Calculated properties

Crystal; Symmetry; Method; Remark; Result; expt.
BiAlCdTe; No. 160; hybrid DFT (HSE06); -; "calculated minimum direct energy gap 0.65 eV; calculated Eg (with SOC) 0.09 eV; calculated lowest direct bandgap including spin-orbit interaction 0.09 eV"; -
HgAgLiBr4; No. 74; hybrid DFT (HSE06); -; "calculated minimum direct energy gap 1.93 eV; calculated Eg (with SOC) 1.89 eV; calculated lowest direct bandgap including spin-orbit interaction 1.89 eV"; -
RhAgRb2Br6; No. 164; hybrid DFT (HSE06); -; "calculated minimum direct energy gap 2.28 eV; calculated Eg (with SOC) 2.19 eV"; -
YAgW2O8; P2/c; hybrid DFT (HSE06); -; "calculated minimum direct energy gap 3.50 eV; calculated Eg (with SOC) 3.25 eV; calculated lowest direct bandgap including spin-orbit interaction 3.44 eV"; -
Fe2MnCa3O8; No. 4; r²SCAN+U; -; calculated minimum direct energy gap 2.11 eV; -
Sn2Rb2SbAs; No. 156; hybrid DFT (HSE06); -; "calculated minimum direct energy gap 0.58 eV; calculated Eg (with SOC) 0.40 eV; calculated lowest direct bandgap including spin-orbit interaction 0.46 eV"; -
PrKGeS4; No. 4; hybrid DFT (HSE06); 4f levels left out; calculated minimum direct energy gap 3.46 eV; -
SnKAs; No. 186; GW (G0W0 from r²SCAN); -; "calculated minimum direct energy gap 1.16 eV; quasiparticle weight at the valence band maximum 0.75; quasiparticle weight at the conduction band minimum 0.78; calculated Eg (with SOC) 1.09 eV; calculated lowest direct bandgap including spin-orbit interaction 1.13 eV"; optical gap = 0.65 eV (from a Tauc plot for an indirect gap, at an unstated temperature, by diffuse reflectance)